Simulation summary

| compound | space group | case | method | remark | cell volume per atom [Å^3/atom] | expt. |
|---|---|---|---|---|---|---|
| CdTe (cadmium(II) telluride) | - | +2% isotropic strain within the (110) plane | DFT (r2SCAN) | - | 36.0 | unstrained CdTe (F-43m): volume 34.01 Å³/atom (diffraction) |
| ordered Sr0.5Ca0.5I2 | P2/m | - | r²SCAN+D3(BJ) | - | 43.1 | - |
| AlB2N2P | I-4m2 | P = 10 GPa | PET-OMat-S (machine-learned potential) | - | 9.0 | - |
| Ga5In2As4Sb3 | R3m | - | DFT-LDA | - | 26.2 | - |
| Bi2Mg2Ca | P-3m1 | - | DFT (PBEsol) | - | 29.5 | volume 29.57 Å³/atom (173 K, diffraction) |
| ordered LiSn0.5Ge0.5SeS | Fmm2 | - | PET-OMAD-S (machine-learned potential) | - | 21.1 | - |
| AuPrSi | P63mc | - | PET-OMat-S (machine-learned potential) | doubtful | 22.8 | - |
| PtTa4 | Fmmm | - | BEEF-vdW | - | 17.8 | - |
| ordered In0.5Al0.5N | Pmm2 | - | PET-MAD-S 1.6 (machine-learned potential) | - | 12.8 | - |
| SnSe2 (stannic selenide) | I-42d | under uniaxial strain of -3% in the [110] direction | PET-OMat-S (machine-learned potential) | - | 33.8 | unstrained SnSe2 (P-3m1): volume 25.64 Å³/atom (diffraction) |
| Ni2Pt2Mn | C2/m | - | DFT (r2SCAN) | - | 13.4 | - |
| Si5C3 | I-42m | under uniaxial strain of -1.5% in the [001] direction | non-SCC DFTB (tight binding) | - | 14.1 | - |
| Ti3B4 | Immm | - | hybrid DFT (HSE06) | - | 9.5 | - |
| chalcopyrite GaAs0.5P0.5 | - | - | DFT-LDA | - | 21.2 | - |
| ordered Ba0.5Sr0.5WO4 | I-4m2 | - | r²SCAN-L | - | 18.2 | - |
| SnHgPb2Se4 | P2/m | - | optPBE-vdW | - | 28.5 | - |
| Cu3RhHf2 | P4mm | P = 16 GPa | DFT (r2SCAN) | - | 14.0 | - |
| FeYB2O6 | R-3 | - | hybrid DFT (HSE06) | not the ground state | 10.3 | - |
| AuCaSi | P4/nmm | - | SCAN | - | 21.5 | - |
| AuLi2NaI4 | I-42m | - | WC | - | 34.9 | - |
| AsNS2F6 | C2/m | P = 1 GPa | HSE06+D3(BJ) | - | 15.1 | - |
| Sc4AsSe3 | Cmmm | - | DFT (PBEsol) | - | 19.7 | - |
| Sn2Cu2Ca | C2/m | - | DFT (PBEsol) | - | 20.7 | - |
| Sr4SbPBr2 | I-4m2 | P = 1 GPa | MACE-MPA-0 (machine-learned potential) | - | 33.8 | - |